Simulation summary

We ran r2SCAN+D3(BJ) on Pt4S2Se5Te in P3m1 (+0.5% biaxial strain in the (0001) plane) and found that its strain component in the direction normal to (0001) is -0.967 %.
We ran r2SCAN+D4 on Na2Bi2O2SSe in P4mm (-1.5% uniaxial strain along [001]) and found that its volume is 18.8 Å³/atom.
We ran optB86b-vdW on Ti₃MoC₂N₂ in P4mm and found that its density of states within about 0.2 eV of the Fermi energy is 0.435 states/eV per atom.
We ran r2SCAN meta-GGA on Ga₂AlBi₃ in Pmm2 (with the lattice vectors of Ga₂AlSb₃) and found that its density of states within about 0.4 eV of the Fermi energy is 0.044 states/eV per atom.
When Sr₃In₄ in Immm is calculated with PET-OMAD-S (machine-learned potential), the B0 is 28 GPa.
When MgCu₂HfTe₄ in I4̄2m (-3% biaxial strain in (001), no Poisson relaxation) is calculated with HSE06 hybrid DFT, the calculated direct gap Eg,dir is 1.699 eV.
We ran r2SCAN meta-GGA on MgLaNS in P4/mmm and found that its volume is 19.1 Å³/atom.
We ran DFT (PBEsol) on BaRu2GeP in I4mm and found that its formation energy is -0.73 eV/atom.
When RbLiCdO2 in C2/m is calculated with DFT (PBEsol), the G_VRH is 16.94 GPa, the E_VRH is 45.80 GPa, the Poisson's ratio (Hill) is 0.351, the longitudinal sound velocity vl (polycrystalline) is 3.881 km/s and the aggregate shear-wave velocity VS is 1.857 km/s.
We ran Stillinger-Weber (force field) on HgZn5S4Te2 in R3 and found that its B0 is 86 GPa.
We ran GW (G₀W₀@r2SCAN) on zinc(II) oxide in P6₃mc (under biaxial strain of -0.5% in the (112̄0) plane) and found that its calculated VBM–CBM gap is 2.22 eV. In the lab, ZnO (phase not stated) shows a band gap of 3.4 eV (intrinsic, undoped).
When TiWPtAl₃ in Amm2 is calculated with DFT (PBEsol), the min. optical phonon freq. at Γ (imag. as negative) is 113.7 cm⁻¹.
We ran PBEsol+SOC on TiRhGe in P6₃/mmc and found that its density of states within about 0.2 eV of the Fermi energy is 0.632 states/eV per atom.
When BeCd4S2Te3 in R3m is calculated with EV93, the electron effective mass is 0.16 mₑ.
When skippenite (Bi2Se2Te) in R-3m is calculated with B1WC, the calculated VBM–CBM gap is 1.33 eV. As measured, Bi2Se2Te (alloy, R-3m) has a band gap of 0.25 eV (ARPES at 10-80 K).
We ran r2SCAN meta-GGA on Al₃BN₂As₂ in P3m1 and found that its formation energy is -0.61 eV/atom.
When KRbRuSe₂Cl₄ in I4̄m2 is calculated with r2SCAN meta-GGA, the volume is 26.7 Å³/atom.
We ran DSH on O1-nickel dioxide (+3.6% [11̄00]/[0001] shear strain) and found that its calculated direct gap Eg,dir is 3.455 eV.
When Mg₂ZnCdSe₄ in Cm (+3% biaxial strain in (010), no Poisson relaxation) is calculated with GLLB-SC, the calculated direct gap Eg,dir is 2.689 eV.
We ran MACE-MPA-0 (machine-learned potential) on PbSn₂ZnSe₂S₂ in Cm and found that its G_VRH is 12.59 GPa, its E_VRH is 32.42 GPa, its highest Γ-point phonon frequency of the simulation cell is 248.5 cm⁻¹, its formation energy referenced to the Cm phases of PbSn₂ZnS₄ and PbSn₂ZnSe₄ is 3.016 meV atom⁻¹, its Poisson's ratio (Hill) is 0.287 and its longitudinal sound velocity vl (polycrystalline) is 2.768 km/s.
When HfTi₂Fe in Immm is calculated with HSE06 hybrid DFT, the formation energy is 0.06 eV/atom.
We ran rev-vdW-DF2 on zinc-blende manganese(II) telluride (remark: without LO-TO splitting) and found that its top zone-centre optical mode is 182 cm⁻¹. When MnTe (F-43m) is measured, the highest zone-centre phonon is 190 cm⁻¹ (film, 17 K, Raman scattering).
When BeZnPb2Sb3P in P1 is calculated with DFT (PBEsol), the density of states within about 0.2 eV of the Fermi energy is 0.152 states/eV per atom.
When ordered Hg₀.₇₅Zn₀.₂₅Te in R3m is calculated with PBEsol+D3(BJ) (remark: without LO-TO splitting), the top zone-centre optical mode is 190 cm⁻¹.